Calculated properties

compound	space group	system	expt.	functional	remark	result
IrRu₃W₄	No. 42	-	-	PET-OMAD-S (machine-learned potential)	-	vt (polycrystal) 2.735 km/s; Debye temperature from elastic constants 373.3 K
MoCaO₄	No. 141	-	MoCaO4 (I41/a): volume = 12.98 Å³/atom (diffraction)	GGA-PBEsol	-	mean atomic volume 14.7 Å³ per atom
Co3Ni	R-3m	-	-	HSE03	-	near-Fermi-level density of states (DOS, window half-width ≈ 0.2 eV) 0.478 states/eV per atom; spin polarization near the Fermi level -56.22 %; largest atomic spin magnetic moment 2.092 Bohr magnetons
CdPb₂S₃ (001) surface	No. 63	film thickness 8.7 Å	-	PET-OMAD-S (machine-learned potential)	-	surface formation energy 0.26 J/m2
Ga₂AuSc₃	No. 123	-	-	PET-OMat-S (machine-learned potential)	without LO-TO splitting	highest-frequency Γ mode without LO–TO splitting 221 1/cm
ZnCaP (110) surface	No. 12	film thickness 3.7 Å	-	r²SCAN	-	surface formation energy 0.98 J/m2
CsClF₂	No. 12	-	-	r²SCAN	doubtful	hole effective mass (harmonic mean over directions) 6.341 m_0
V3Ru5	Pbam	Hf substituting for V (8-fold site), 1 in 12	-	r2SCAN+rVV10	doubtful: it includes the strain energy of another functional's geometry	substitutional energy 0.44 eV
Al₂Ta₃Zr₃C₄	No. 156	-	-	HSE	-	near-Fermi-level density of states (DOS, window half-width ≈ 0.4 eV) 0.267 states/eV per atom
Zn₅Ag₂Au₅	No. 12	neutral Au-site vacancy (V(Au)) (next to 2 Ag, 3 Au and 7 Zn), relative to the pure elements, supercell of 36 atoms	-	HSE	doubtful: it includes the strain energy of another functional's geometry	formation energy 0.93 eV
Sr2Cu2CoO2Se2	I4/mmm	-	volume = 16.72 Å³/atom (298 K, diffraction)	SevenNet-0 (machine-learned potential)	-	mean atomic volume 17.1 Å³ per atom
Cu3GeO4	Pmn21	(010) surface, 10.9 Å film	-	GGA-PBEsol	-	surface formation energy 0.35 J/m2
Bi₂NiAu (10-10) surface	No. 164	film thickness 3.8 Å	-	PBEsol+DMFT	-	calculated band gap 0.00 eV
Ag₃Au₈ (100) surface	No. 12	film thickness 13.2 Å	-	r2SCAN+SOC	-	calculated band gap 0.00 eV
PbCd3Se2Te2	Amm2	(010) surface, 5.0 Å film	-	HSE	-	ionisation energy 5.47 eV
ScNbP	Pnma	-	-	GGA-PBEsol	-	formation energy -1.14 eV atom⁻¹
Zn₃Ti	-	(0001) thin film, ≈8 Å thick, Zn → Pt substitution at the outermost Zn sites	-	rev-vdW-DF2	-	near-Fermi-level density of states (DOS, window half-width ≈ 0.2 eV) 0.654 states/eV per atom
Sn4Ge4SeS3Te4	Cm	-	-	r2SCAN+rVV10	-	formation energy -0.24 eV atom⁻¹
TiPt7	C2/m	Nb substituting for Ti, 1 in 4	-	r²SCAN	-	substitutional energy 0.88 eV
Rb₂Cs₂OAt₂ (100) surface	No. 139	film thickness 14.2 Å	-	PET-MAD-S 1.6 (machine-learned potential)	-	surface formation energy 0.19 J/m2
UCs₂O₄	No. 139	substitutional vanadium on the U site, 1/5 substitution	-	HSE	-	calculated widest DOS gap near the Fermi level EF 3.049 eV; calculated HOMO-LUMO gap 0.351 eV; net spin magnetisation per cell 1 Bohr magnetons; largest atomic spin magnetic moment 0.206 Bohr magnetons
Tl₃Ti₅	No. 65	-	-	GGA-PBEsol	-	formation energy 0.02 eV atom⁻¹
HfLi₂Na₂O₄ (001) surface	No. 12	film thickness 12.2 Å	-	GGA-PBEsol	-	ionisation energy 4.23 eV
AgNa₃Ra₂Si₂S₈	No. 3	-	-	PET-MAD-S 1.6 (machine-learned potential)	doubtful	formation energy referenced to the I222 phases of RaAg₂SiS₄ and RaNa₂SiS₄ -1.325 meV/atom
SnHfO₄	No. 119	substitutional Sc on the Hf site (Sc(Hf)), 1/5 substitution	-	GGA-PBEsol	-	net spin magnetisation per cell 0.999 Bohr magnetons; largest atomic spin magnetic moment 0.086 Bohr magnetons
Al₂Ru	No. 139	-	-	rMGGAC	-	calculated smallest valence-to-conduction band gap at the same k-point 0.979 eV
ordered Cd₀.₆Hg₀.₄Te	No. 8	neutral Cd-site vacancy (V(Cd)) (site 2 of 3), relative to the pure elements, supercell of 30 atoms	-	r2SCAN+D4	doubtful: it includes the strain energy of another functional's geometry	formation energy 2.61 eV
W2Mo2STe7	P1	-	-	HSE	-	calculated widest DOS gap near the Fermi level EF 0.970 eV; calculated HOMO-LUMO gap 0.970 eV
TlHf₂C MAX phase (10-10) surface	-	film thickness 14.3 Å	-	PET-OMAD-S (machine-learned potential)	-	surface formation energy 2.15 J/m2
TiSe₂	No. 12	substitutional Ta on the Ti site (Ta(Ti)), 1/12 substitution	-	r2SCAN+D3(BJ)	-	near-Fermi-level density of states (DOS, window half-width ≈ 0.4 eV) 0.343 states/eV per atom
cubic Al₃Zr	-	neutral Zr-on-Al antisite (Zr(Al)), 32 atoms per supercell	-	r²SCAN	-	mean outward NN displacement Δr around the defect 0.019 Å; maximum atomic displacement in the host lattice 0.097 Å
InK₂CsCl₆	No. 146	substitutional Ba on the K site (Ba(K)) (site 2 of 2), 1/6 substitution	-	DD-r2SCANH	doubtful	calculated widest DOS gap near the Fermi level EF 3.447 eV